Calculated properties

[HSE06@PBE] Pb2YInSe5 in Cmc21: theoretical direct band gap = 1.921 eV
[DFT-PBE] Ti₂PtPdSi₄ in No. 6, at a pressure of 2.5 GPa: theoretical band gap Eg = 0.00 eV
[DFT-PBE] Tb₂NiAs₂ in No. 194: ΔEf = -1.25 eV per atom
[DFT-PBEsol] InAlPSb in No. 160, +2.4% (0001) biaxial strain, out-of-plane dimension fixed: ⟨dNN⟩ = 2.595 Å, shortest center-to-vertex distance in the In coordination polyhedron = 2.569 Å, maximum first-shell bond length around indium = 2.750 Å
[SevenNet-l3i5 (machine-learned potential)] ZrTiO₄ in No. 119, [110] axis strained uniaxially by +0.5%: volume per atom = 13.3 Å³ per atom
[DFT-PBEsol] H₂Hg₂SiO₅ in No. 44: theoretical direct band gap = 1.060 eV
[PET-MAD-S 1.6 (machine-learned potential)] matlockite PbFCl: volume per atom = 20.5 Å³ per atom; vs expt.: volume = 20.40 Å³/atom (diffraction)
[PBE+U] Sr₃SnTi₂O₉ in No. 123: me* = 0.75 m0